Calculated properties

compound & symmetry & system & functional & result & experiment \\
\hline
TiSi2-type Al2Ru & - & zinc replacing ruthenium (Zn_Ru), site fraction 1/8 & r2SCAN meta-GGA & unit cell dimension a 4.699 Å; unit cell dimension b 8.013 Å; c 8.895 Å; average bond length at the dopant site (10 nearest neighbors) 2.680 Å; relative change in volume per atom 1.544 % & - \\
rhombohedral barium chromate(V) & R-3m, rhombohedral & - & DFT (PBEsol) & unit cell dimension a 5.684 Å; c 21.21 Å & a = 5.742, c = 21.387 Å (rhombohedral R-3m, hexagonal axes, 300 K, hexagonal setting, powder neutron diffraction) \\
trigonal In3Rh2La3 & P31m, trigonal & mercury replacing indium (Hg_In), site fraction 1/9 & r2SCAN meta-GGA & unit cell dimension a 7.728 Å; c 3.963 Å; average bond length at the dopant site (10 nearest neighbors) 3.286 Å; relative change in volume per atom -0.321 % & - \\
Mg2Zn4S5Se & Cm & - & r2SCAN meta-GGA & unit cell dimension a 14.47 Å; unit cell dimension b 3.905 Å; c 9.310 Å & - \\
tetragonal NdOI & P4/nmm, tetragonal & - & rev-vdW-DF2 & unit cell dimension a 4.046 Å; c 9.023 Å; density 6.455 g/cm³; average distance from each atom to its closest neighbor 2.683 Å; mean I–neighbor distance (17 nearest neighbors) 3.829 Å & a = 4.056, c = 9.183 Å (PbFCl type) \\
orthorhombic Nb3CaO6 & Immm, orthorhombic & tantalum replacing niobium (Ta_Nb) (6-fold site), site fraction 1/12 & r2SCAN meta-GGA & unit cell dimension a 6.669 Å; unit cell dimension b 7.088 Å; c 10.28 Å; average bond length at the dopant site (6 nearest neighbors) 2.057 Å; relative change in volume per atom -0.087 % & - \\
orthorhombic Pd4BaB & Pnma, orthorhombic & gold replacing palladium (Au_Pd) (11-fold site), site fraction 1/16 & r2SCAN meta-GGA & unit cell dimension a 6.152 Å; unit cell dimension b 5.657 Å; c 12.11 Å; avg. dopant–NN distance 2.344 Å; relative change in volume per atom 0.884 % & - \\
orthorhombic TiWTa2C4 & Cmmm, orthorhombic & - & r2SCAN meta-GGA & unit cell dimension a 6.235 Å; unit cell dimension b 8.799 Å; c 3.114 Å & - \\